First-principles data

HfGe7O16 (Fmmm) / r²SCAN / atomic volume: 9.7 Å³ per atom
NiSi2 (nickel disilicide) (No. 225) / r²SCAN / atomic volume: 13.0 Å³ per atom [lab value: volume 13.17 Å³/atom (diffraction)]
intermetallic WCoNi2 (No. 139) / r²SCAN / atomic volume: 11.6 Å³ per atom
zinc beryllium telluride ZnBe3Te4 (No. 186) / r2SCAN+rVV10 / atomic volume: 23.9 Å³ per atom
Ti8CdB14Sb (P-3m1) / r²SCAN / atomic volume: 10.2 Å³ per atom
copper gallium tungsten oxide CuGaW2O8 (No. 15) / HSE / atomic volume: 10.9 Å³ per atom
copper vanadium molybdenum sulfide CuVMo3S8 (No. 160) / r²SCAN / atomic volume: 17.6 Å³ per atom
TaSiSb (P4/nmm) / vdW-DF-cx / atomic volume: 18.0 Å³ per atom